{"formula": "21R-SiC", "sg": "R3m", "experimental value": "SiC (P3m1): volume 10.34 Å³/atom (diffraction)", "xc": "GFN1-xTB (tight binding)", "volume [Å³/atom]": 11.3}